| formula | space group | system | observed | functional | remark | result |
|---|---|---|---|---|---|---|
| trigonal indium gold copper antimonide (InAuCuSb) | P3m1, trigonal | (11-20) slab, 4.3 Å thick film | - | DFT-PBEsol | - | work function 4.3 eV |
| orthorhombic H2CrO2 | Cmc21, orthorhombic | 2D sheet, number of layers: 1 | - | DFT-r2SCAN | not the ground state; doubtful | hole conductivity effective mass (directional harmonic mean) 2.321 m_0 |
| GeSiN2O | P21 | (001) surface, 14.4 Å film | - | HSE06@PBE | - | ionization potential 7.5 eV |
| Ta2O5 | Cmmm | (010) surface, 6.6 Å film | Ta2O5 (phase not stated): electron affinity 3.3 eV | DFT-PBE | - | electron affinity 3.7 eV |
| monoclinic MnNiCl2Br2 | C2/m, monoclinic | 2D sheet, number of layers: 1 | - | r2SCAN+rVV10 | - | largest atomic spin magnetic moment 4.438 μB |
| TiMoNi4 | C2/m | (110) surface, 10.1 Å film | - | DFT-PBE | - | average DOS within approximately ±0.2 eV of the Fermi level 0.834 states/eV per atom |
| palladium (Pd) | - | - | shear modulus 46 GPa, Young's modulus 117 GPa (cold worked), C11 234.1 GPa (fcc, 0 K), C12 171 GPa (fcc, single crystal), C44 71.6 GPa (fcc), Poisson's ratio 0.39 (polycrystal, 295 K) | EAM (force field) | - | Hill shear modulus 49.39 GPa; Hill Young's modulus EH 136.6 GPa; elastic constant C11 232.8 GPa; elastic constant C12 175.7 GPa; elastic constant C44 71.31 GPa; Hill-averaged Poisson ratio 0.383 |
| trigonal intermetallic WMo2 | P-3m1, trigonal | - | - | LAK | - | average DOS within approximately ±0.4 eV of the Fermi level 0.502 states/eV per atom |
| cubic intermetallic Mg2AuCd | Fm-3m, cubic | (110) slab, 7.1 Å thick film | - | WC | doubtful: it includes the strain energy of another functional's geometry | surface energy γ 0.8 J m⁻² |
| orthorhombic chromium tin oxide (CrSnO4) | Cmmm, orthorhombic | - | - | DFT-PBEsol | - | a 6.503 Å; cell parameter along the b axis 6.537 Å; c lattice constant 3.054 Å; crystallographic density Dx 6.004 g/cm3; avg. NN distance rNN 1.934 Å; minimum interatomic distance 1.905 Å |
| MnCoS2 | P-3m1 | - | - | DFT-PBE | - | average DOS within approximately ±0.2 eV of the Fermi level 0.539 states/eV per atom; spin polarization P close to the Fermi level 14.98 %; largest atomic spin magnetic moment 2.583 μB |
| hcp yttrium | - | (11-20) slab, 5.4 Å thick film | Y (hcp, P63/mmc): work function 3.1 eV (polycrystal) | DFT-PBEsol | - | work function 2.9 eV |